Computed values

AlIn₂N₃ (space group Cmc2₁, #36); DFT (PBE); a-axis length 3.402 angstrom; lattice parameter b 17.90 angstrom; c 5.514 angstrom; mass per unit volume 5.907 g/cm3; ⟨dNN⟩ 2.038 angstrom; shortest bond length from In to its first coordination sphere 2.141 angstrom
Mn₃O₄ (manganese(II,III) oxide) (space group Fdd2, #43); r2SCAN meta-GGA; magnetic moment 0.0 μ_B/atom; vs observed: Mn3O4 (body-centred tetragonal, I41/amd): saturation moment per atom = 0.264 μB (0 K)
TiAs (space group P63/mmc), -0.5% uniaxial strain along [1-100]; DFT-LDA; V/N 16 Å³ per atom
Sr₂FeWO₆ (strontium iron tungstate) (space group Fm3̄m, #225); DFT (PBEsol); V/N 12 Å³ per atom; vs observed: Sr2FeWO6 (P21/c): volume = 12.57 Å³/atom (diffraction)
PdPt₃ (space group Cmmm, #65), uniaxially strained by +1% along [100]; EAM (force field); strain energy 0.827 meV/atom; uniaxial stress (tension positive) 1.724 GPa
cubic germanium monosulfide (space group Fm3̄m, #225); PET-OMat-S (machine-learned potential); V/N 20 Å³ per atom; vs observed: GeS (Pnma): volume = 20.48 Å³/atom (diffraction)
Ag5CuSn2 (space group Pm), +0.5% uniaxial strain along [100]; DFT (PBEsol); V/N 18 Å³ per atom
LaNdS₆, nanosheet; HSE06 hybrid DFT (remark: doubtful: this k-mesh is coarse for a metal); work function φ 6.0 eV
GeO₆Si₂ (space group C222, #21), biaxial ε∥ = -1.6%, (001) plane; BLYP; electron band mass 1.23 m_0
ZrSeTe, sheet; r2SCAN meta-GGA; electron affinity (EA) 4.9 eV
SiO₂ (silica) (space group P6₂22, #180), uniaxially strained by +1% along [0001]; DFT (PBEsol) (remark: doubtful); hole effective mass mh* harmonically averaged over directions 2.624 m_0
CdSnO₃ (cadmium metastannate) (space group C2/m, #12), -2.4% (100) biaxial strain, out-of-plane dimension fixed; MACE-MPA-0 (machine-learned potential); strain energy 10.52 meV/atom; average in-plane normal stress (+ tensile, − compressive) -5.453 GPa